First-principles data

PBEsol predicts that cubic Li3Sb (-2.25% axial strain in the [111] direction) has a bulk modulus B of 37 GPa.
PBEsol predicts that PS4Y [I-4] has a Debye temperature (elastic) of 276.0 K.
In experiments on Sn (body-centred tetragonal, I41/amd) at ambient pressure, a = 5.83 Å (298 K). In experiments on Sn (white tin, I41/amd) at ambient pressure, the density is 7.3 g/cm³ (293 K). PBEsol predicts that β-Sn (P = 1 GPa) has a lattice parameter a of 5.786 Å, a c-axis lattice parameter of 3.156 Å, a volumetric mass density of 7.461 g/cc, a ⟨dNN⟩ of 2.999 Å, a distance from tin to the closest atom in its first coordination shell of 2.999 Å and a maximum first-shell bond length around tin of 3.156 Å.
In the lab, KO3Nb (P4mm) shows a volume of 12.98 Å³/atom (diffraction). revPBE gives rhombohedral KO3Nb [R3m] a volume of 13.8 Å^3/atom.
r²SCAN predicts that B2 AuLu ((001)-plane biaxial strain: +3%, cell clamped out of plane) has a near-Fermi-level density of states (DOS, window half-width ≈ 0.2 eV) of 0.482 states/eV per atom, a mean magnitude of the group velocity on the Fermi surface of 7.581 10⁵ m/s, a Drude ħω_p (rms average over x, y and z) of 6.063 eV, an intraband plasma energy for polarisation parallel to the basal plane of 6.120 eV, a Drude plasma energy ħω_p along the c axis of 5.947 eV and a ρ × λ (directional average) of 11.40 10⁻¹⁶ Ω m².
PET-OMAD-S (machine-learned potential) gives half-Heusler MgPdSb (remark: without LO-TO splitting) a maximum zone-center phonon frequency (no LO-TO splitting) of 224 cm^-1.
LDA predicts that Al2InN3 [I-4m2] has a CBM effective mass of 0.22 mₑ.
PBEsol gives Al5Mo2Rh [P4/mmm] a volumetric mass density of 6.059 g/cc, a ⟨dNN⟩ of 2.691 Å, a lattice parameter a of 3.805 Å, a c-axis lattice parameter of 8.132 Å and an average nearest-neighbor distance at the 12-coordinate Mo site of 2.754 Å.